Within PBEsol, the (11-20) surface of ScInO3 (space group R3c) (8.1 Å film) is found to have an ionization potential of 6.61 eV.
Within PBE+D3(BJ), a (11-20)-oriented film of ordered Mg0.5Zn0.5O (slab thickness ca. 8 Å, Miller indices {110} in the underlying cubic lattice, Cu substitution at the outermost Zn positions) is found to have an ionization potential of 5.12 eV.
Within HSE06@PBE, AlBP2(11-20) (space group P3m1) (13.9 Å thick) is found to have an ionization potential of 4.97 eV.
ZnO(10-10) (8.5 Å thick) was studied in r²SCANh+D4, where its ionization potential equals 6.56 eV. Measurements on it find an ionisation energy of 8 eV ((10-10) face).
Within LDA, beta-Si3N4(0001) (4.4 Å thick) is found to have an ionization potential of 6.12 eV.
The (010) surface of Sb4Se3Te3 (space group C2/m) (6.2 Å film) was studied in PBEsol, where its ionization potential equals 4.77 eV.
Within PBEsol, the (11-20) surface of CdZnSSe (space group P3m1) (8.2 Å film) is found to have an ionization potential of 5.92 eV.
Within PBE, layered hexagonal AlN(10-10) (space group P6_3/mmc) (11.5 Å thick) is found to have an ionization potential of 4.66 eV. Experiment gives AlN (P63mc) an ionisation energy of 9.5 eV (air-exposed epitaxial film, unchanged after sputter and anneal, synchrotron ARUPS).